Simulation summary

DFT (r2SCAN) predicts that In2Al3P3As2 (space group R3m, no. 160) has a ρ of 3.912 g/cm3, an average nearest-neighbour interatomic distance of 2.432 angstrom, an a-axis length of 4.045 angstrom, a cell length c of 49.72 angstrom and a mean distance between the aluminum site and the 4 closest atoms of 2.435 angstrom.

DFT (PBEsol) predicts that the scandium indium aluminum nitride ScIn2AlN4 (space group Amm2, no. 38) (under 4 GPa pressure) has an average volume per atom of 13.5 Å³ per atom.

DFT (LDA) predicts that In4PNSb2 (space group R3m, no. 160) has an enthalpy of formation of 0.08 eV per atom.

DFT (LDA) predicts that intermetallic TaNi2Cu (space group I-4m2, no. 119) has an average volume per atom of 12.0 Å³ per atom.

DFT (PBEsol) predicts that the cobalt ruthenium silicide Co2RuSi2 (space group I4/mmm, no. 139) (+1% (001) biaxial strain) (remark: without LO-TO splitting) has an ω_max(Γ) of 533 cm-1.

DFT (LDA) predicts that Cu2CdSnSTe3 (space group Cm, no. 8) (under 2 GPa pressure) has a DOS near EF (about ±0.2 eV) of 0.045 states/eV per atom.

DFT (r2SCAN) predicts that Zn2Cd2STe3 (space group C2) has a lowest optical-branch frequency at the BZ center (negative for an imaginary mode) of 46.67 cm-1.

Experimentally, Cd0.25Zn0.75Se (alloy, F-43m) has a band gap of 2.46 eV (film, 15 K, photoluminescence). RS-DDH gives ordered Cd0.25Zn0.75Se (space group R3m, no. 160) a calculated Eg (direct) of 1.929 eV.

PET-OMAD-S+D3(BJ) (machine-learned potential) predicts that As4S3O (space group P1, no. 1) (+3% (001) biaxial strain) (remark: without LO-TO splitting) has an ω_max(Γ) of 488 cm-1.

DFT (PBEsol) predicts that the hafnium molybdenum tin sulfide HfMoSn2S8 (space group C2/m, no. 12) ((010) biaxial strain, ε∥ = +1.5%, ε⊥ = 0) has a DOS near EF (about ±0.4 eV) of 0.454 states/eV per atom, a strain energy of 2.871 meV atom⁻¹ and a mean in-plane stress σ∥ (positive = tensile) of 1.346 GPa.

Experimentally, unstrained InSb (F-43m) has a volume of 33.85 Å³/atom (diffraction). DFT (r2SCAN) gives wurtzite indium(III) antimonide (-1.5% (0001) biaxial strain) an average volume per atom of 34.4 Å³ per atom.

WC gives Sr2OPo (space group P4/nmm, no. 129) a calculated Eg (direct) of 1.774 eV.

DFT (PBEsol) predicts that In2AlNSb2 (space group I-4m2) has a lowest optical-branch frequency at the BZ center (negative for an imaginary mode) of 31.25 cm-1.

DFT (LDA) gives the scandium aluminum nitride Sc5AlN6 (space group Pmmm, no. 47) (remark: doubtful: the gap is so narrow that the bands may be crossed or inverted) a calculated Eg (direct) of 0.096 eV.

MS-PBEl gives ordered Ta0.5Nb1.5Au (space group Amm2, no. 38) an enthalpy of formation of -0.19 eV per atom.

PET-MAD-S 1.6+D3(BJ) (machine-learned potential) predicts that SbClBr2 (space group P1, no. 1) has a lowest optical-branch frequency at the BZ center (negative for an imaginary mode) of 46.23 cm-1.